Calculated properties

TiSe (Pnma) by r2SCAN -> lattice constant a 6.457 Å, lattice constant b 3.480 Å, lattice constant c 6.238 Å, density 6.010 g/cm³, mean distance to the nearest neighbour 2.531 Å [observed: a = 6.462, b = 3.494, c = 6.222 Å (X-ray diffraction, on the paper's own axes)]
Hf3PbO8 (Immm, #71) by r2SCAN -> lattice constant a 6.530 Å, lattice constant b 6.873 Å, lattice constant c 6.914 Å, density 9.318 g/cm³, mean distance to the nearest neighbour 2.092 Å, shortest distance from Hf to its first shell of neighbours 2.083 Å
B7N4P3 (I-4m2, #119), 3 GPa by r2SCAN -> lattice constant a 2.840 Å, lattice constant c 27.95 Å, density 3.309 g/cm³, mean distance to the nearest neighbour 1.723 Å, shortest distance from N to its first shell of neighbours 1.652 Å, longest distance from N to its first shell of neighbours 1.662 Å
InAl3P3Bi (P3m1, #156), 4.5 GPa by r2SCAN -> lattice constant a 4.000 Å, lattice constant c 13.28 Å, density 4.491 g/cm³, mean distance to the nearest neighbour 2.403 Å, shortest distance from Bi to its first shell of neighbours 2.588 Å, longest distance from Bi to its first shell of neighbours 2.665 Å
ordered Sn0.4Ge0.2Si0.4 (R-3m, #166) by r2SCAN -> lattice constant a 4.182 Å, lattice constant c 51.93 Å, density 4.640 g/cm³, mean distance to the nearest neighbour 2.499 Å
Cs3BO3 (P63/m, #176) by r2SCAN -> lattice constant a 10.59 Å, lattice constant c 4.276 Å, density 3.656 g/cm³, mean distance to the nearest neighbour 2.049 Å, mean distance from O to its nearest neighbour 1.392 Å
cotunnite HfO2, under uniaxial strain of -3% in the [010] direction by r2SCAN -> lattice constant a 5.583 Å, lattice constant b 3.217 Å, lattice constant c 6.518 Å, density 11.94 g/cm³, mean distance to the nearest neighbour 2.139 Å, shortest distance from Hf to its first shell of neighbours 2.104 Å [observed: unstrained HfO2 (phase not stated): density 10.1 g/cm³]
HgF (I4/mmm, #139), 8 GPa by HSE06+D3 -> lattice constant a 3.420 Å, lattice constant c 11.10 Å, density 11.23 g/cm³, change in volume -15.41 % [observed: HgF (I4/mmm) at ambient pressure: density 8.73 g/cm³ (288 K); HgF (I4/mmm) at ambient pressure: a = 3.66, c = 10.9 Å (diffraction)]